Computed values

Q: What does r2SCAN+rVV10 give for CsSb (cesium monoantimonide) (space group #14)?
A: The ΔEf is -0.62 eV atom⁻¹.

Q: What does r2SCAN+rVV10 give for Ag4Se (space group #63)?
A: The density ρ is 9.45 g/cm³, the cohesive energy is 3.09 eV atom⁻¹ and the total DOS at the Fermi energy is 0.19 per eV per atom.

Q: What does r2SCAN+DMFT at 600 K with a fixed double counting give for MnTi3C2 (space group #194) (double counting: fixed, bands: r2scan, kelvin: 600)?
A: The magnetic-ion PDOS normalized to the total DOS at the poorer DMFT gap edge (0 when the gap is absent or determined by a wide band) is 0.00 %.

Task: estimate the r2SCAN meta-GGA result for the (210) AlPtHf surface (space group #216).
Answer: work function Φ 4.29 eV

Q: What does r2SCAN meta-GGA give for Ba5TbTe3 (space group I4/mmm)?
A: The cell volume per atom is 48.3 Å3/atom.

Q: What does r2SCAN meta-GGA give for ScAg3O3 (space group #2)?
A: The density ρ is 6.72 g/cm³, the decomposition energy ΔEd (compound minus competing phases) is 20 meV per atom, the cohesive energy is 4.49 eV atom⁻¹ and the total DOS at the Fermi energy is 0.01 per eV per atom.

Task: estimate the r2SCAN meta-GGA result for Ti7B10C2 (space group #187).
Answer: cell volume per atom 8.9 Å3/atom

Task: estimate the r2SCAN meta-GGA result for AlAgO3 (space group #51).
Answer: density ρ 4.86 g/cm³, decomposition energy ΔEd (compound minus competing phases) 196 meV per atom and cohesive energy 4.54 eV atom⁻¹

Task: estimate the HSE06 hybrid DFT result for VSe2 (space group Pa-3).
Answer: calculated Eg 1.67 eV

Task: estimate the r2SCAN meta-GGA result for W3SiN6 (space group P-3m1).
Answer: cell volume per atom 10.1 Å3/atom

Q: What does r2SCAN meta-GGA give for the (41-1) TiHf5Th10O32 surface (space group #3)?
A: The γ_surf is 1.02 J m-2.

Q: What does r2SCAN meta-GGA give for the (0001) surface of CsAu (space group P63/mmc)?
A: The γ_surf is 0.09 J m-2.

Task: estimate the r2SCAN meta-GGA result for InRuCa3P4 (space group #129) (remark: the magnetic order is undecided).
Answer: largest site-resolved magnetic moment 0.13 μB, μ_0M_s 0.02 T and absolute DOS spin polarization at EF 4 %

Q: What does PBEsol+DMFT at 600 K with a fixed double counting give for Heusler SnZrCo2 (space group #225) (double counting: fixed, bands: pbesol, kelvin: 600)?
A: The magnetic-ion PDOS normalized to the total DOS at the poorer DMFT gap edge (0 when the gap is absent or determined by a wide band) is 0.00 %.

Q: What does r2SCAN+rVV10 give for GaAgGe2As4 (space group #82)?
A: The ΔEf is -0.08 eV atom⁻¹.

Task: estimate the r2SCAN+rVV10 result for AgAsSe3 (space group #12).
Answer: cell volume per atom 24.1 Å3/atom

Q: What does r2SCAN+rVV10 give for InScPt2Te5 (space group #6) (treated as non-magnetic)?
A: The ΔEf is -0.58 eV atom⁻¹.

Q: What does r2SCAN+rVV10 give for Ge3Se4 (space group #166)?
A: The cell volume per atom is 22.1 Å3/atom.

Task: estimate the HSE06 hybrid DFT result for breyite (CaSiO3) (space group P-1).
Answer: calculated minimum direct band gap 6.59 eV

Q: What does r2SCAN+rVV10 give for the (01-11) Cd4Hg3Te6I2 surface (space group #156)?
A: The γ_surf is 0.32 J m-2.

In the lab, Nb5N6 (P63/mcm) shows a volume of 11.02 Å³/atom (diffraction).
Q: What does r2SCAN meta-GGA give for Nb5N6 (space group #193)?
A: The cell volume per atom is 11.1 Å3/atom.

Q: What does r2SCAN+rVV10 give for NbTe5 (space group #63)?
A: The cell volume per atom is 32.3 Å3/atom.

Task: estimate the r2SCAN meta-GGA result for Mn3WTaSi (space group #186).
Answer: compression modulus 230 GPa

Q: What does r2SCAN+U give for VLu2O5 (space group #63)?
A: The cell volume per atom is 12.4 Å3/atom.

Task: estimate the r2SCAN meta-GGA result for the (20-21) AlZnAu4Sc2 surface (space group #164).
Answer: γ_surf 1.48 J m-2

As measured, AlPO4 (P3221) has an electronic permittivity of 2.35 (along c, optical value quoted from Weber's handbook).
Task: estimate the r2SCAN meta-GGA result for AlPO4 (space group Pnma).
Answer: r2SCAN electronic dielectric constant 2.72

Task: estimate the r2SCAN meta-GGA result for MoCaSrTe4 (space group #10).
Answer: ΔEf -1.21 eV atom⁻¹

Task: estimate the r2SCAN+rVV10 result for Al2ZnGeSe6 (space group #3).
Answer: ΔEf -0.76 eV atom⁻¹

Q: What does r2SCAN meta-GGA give for LiMg2Fe3Te6 (space group P-31m)?
A: The density ρ is 5.71 g/cm³, the decomposition energy ΔEd (compound minus competing phases) is 159 meV per atom, the cohesive energy is 3.13 eV atom⁻¹ and the total DOS at the Fermi energy is 0.50 per eV per atom.

Task: estimate the r2SCAN meta-GGA result for the (100) surface of Ti2Mn2FeAl (space group Cmcm).
Answer: work function Φ 3.89 eV

Task: estimate the r2SCAN meta-GGA result for VNbSrO6 (space group #2).
Answer: total magnetic moment per atom 0.00 μB per atom

Task: estimate the r2SCAN+U+rVV10 result for SnHfCo2O6 (space group #33).
Answer: cell volume per atom 11.9 Å3/atom